{"compound": "Au", "method": "DFT (PBE)", "V/N [Å³ per atom]": 18, "lab value": "volume 16.88 Å³/atom (293 K, diffraction)"}
{"compound": "SnPbBa₂F₈", "space_group": "P4mm", "method": "SevenNet-l3i5+D3(BJ) (machine-learned potential)", "compression modulus [GPa]": 25}
{"compound": "LiBi2NbO6", "space_group": "Pm", "system": "+3% biaxial strain in the (010) plane", "method": "DFT (PBE)", "hole effective mass m_h* harmonically averaged over directions [m_e]": 2.705}
{"compound": "CuAgAs₂S₂", "space_group": "Pmn2₁", "method": "DFT-LDA", "density of states within about 0.4 eV of the Fermi energy [states/eV per atom]": 0.087}
{"compound": "NiVGe₂Si₂", "space_group": "F222", "method": "DFT (PBE)", "density of states within about 0.2 eV of the Fermi energy [states/eV per atom]": 0.824}
{"compound": "MoSTe", "space_group": "R3m", "system": "(0001) plane strained biaxially by +3%", "method": "PBE0", "theoretical direct band gap [eV]": 2.372}
{"compound": "SnZnO₂", "space_group": "P2₁/m", "method": "r2SCAN+D3(BJ)", "ρ_calc [g/cm3]": 6.086, "average nearest-neighbor distance [Å]": 2.033, "cell length a [Å]": 4.789, "b-axis lattice constant [Å]": 3.403, "c lattice constant [Å]": 7.360, "β angle of the conventional unit cell [°]": 100.6}
{"compound": "Si", "method": "r2SCAN meta-GGA", "V/N [Å³ per atom]": 20, "lab value": "volume 20.02 Å³/atom (298 K, diffraction)"}
{"compound": "cubic BiNa₃", "method": "DFT (PBE)", "remark": "without LO-TO splitting", "highest Γ-point phonon frequency [cm⁻¹]": 150}
{"compound": "D022 Al₃Ti", "system": "[110] axis strained uniaxially by -0.8%", "method": "DFT (PBE)", "V/N [Å³ per atom]": 16}
{"compound": "PdSb2", "space_group": "Pa-3", "method": "r2SCAN meta-GGA", "remark": "doubtful", "density of states within about 0.4 eV of the Fermi energy [states/eV per atom]": 0.250}
{"compound": "WV₂NbSi₈", "space_group": "Pmmm", "method": "DFT (PBEsol)", "remark": "doubtful: it includes the strain energy of another functional's geometry", "E_f [eV atom⁻¹]": -0.5}